Simulation summary

At the DFT-r2SCAN level, GaAlSb$_{2}$ [R3m] shows an electronic permittivity by r2SCAN of 12.69. According to r²SCAN+U, quasi-harmonic to first order, NaO$_{3}$ [Imm2] has a mean linear thermal expansion at 300 K by r2SCAN+U of 42.0 10⁻⁶/K, a mean Grüneisen parameter at 300 K by r2SCAN+U of 1.26, a thermal pressure coefficient at 300 K by r2SCAN+U of 3.08 MPa/K, a thermal expansion along a at 300 K by r2SCAN+U of 66.2 10⁻⁶/K, a thermal expansion along b at 300 K by r2SCAN+U of -0.3 10⁻⁶/K and a thermal expansion along c at 300 K by r2SCAN+U of 60.2 10⁻⁶/K. According to DFT-r2SCAN, the (20-23) surface of Ta2Fe3Ge [P63/mmc] has a surface energy of 2.71 J/m2. Experiment gives Bi2Te2S (R-3m) a band gap of 0.22 eV (polycrystal, from the Seebeck coefficient against temperature). According to vdW-DF-cx, tetradymite (Bi$_{2}$Te$_{2}$S) has a theoretical least direct gap of 0.16 eV. According to DFT-r2SCAN, LiYMgWO$_{6}$ [P2$_{1}$] has a density of 5.96 g/cm³, an energy above competing phases of -3 meV/atom and a cohesive energy of 6.18 eV/atom. According to DFT-r2SCAN, the (011) surface of Mo4N3 [Imm2] has a surface energy of 2.29 J/m2. At the DFT-HSE06 level, Cu$_{2}$ZnInGaSe$_{5}$ [C222$_{1}$] shows a net moment of 0.00 μB/atom. At the HSE06, on the structure from r²SCAN, of the electrons alone, at long wavelengths level, Ca$_{5}$VO$_{6}$ [C2/m] shows a birefringence of 0.004 and a refractive index of 1.915. According to DFT-r2SCAN, Hf$_{4}$N$_{5}$ [I4/m] has a volume of 12.6 Å³/atom. According to phonons alone in r²SCAN, at 300 K, RbAgCd$_{2}$ [R3m] has a mean free path of electrons at 300 K in r2SCAN, with any correction for spin-orbit coupling of 10.1 nm and a phonon-limited resistivity at 300 K in r2SCAN, with any correction for spin-orbit coupling of 17.99 μΩ cm. At the r²SCAN+rVV10 level, the Ba$_{5}$OS$_{4}$(10$\bar{1}$7) surface [R$\bar{3}$m] shows a surface energy of 0.49 J/m2. At the DFT-r2SCAN level, the Gd$_{3}$YO$_{6}$(111) surface [Ia$\bar{3}$] shows a surface energy of 1.00 J/m2. At the HSE06, on the structure from r²SCAN, of the electrons alone, at long wavelengths level, alpha-Sr$_{3}$(PO$_{4}$)$_{2}$ [R$\bar{3}$m] shows a birefringence in HSE06 of 0.011 and a refractive index in HSE06 of 1.697. According to DFT-r2SCAN, AgGaTeSe [Cc] has a net moment of 0.00 μB/atom. According to DFT-r2SCAN, Mn5GeSi2 [Amm2] has a shear modulus of 81 GPa and a Young's modulus of 204 GPa. At the DFT-HSE06 level, calcite-type ScBO$_{3}$ shows a theoretical band gap of 6.30 eV.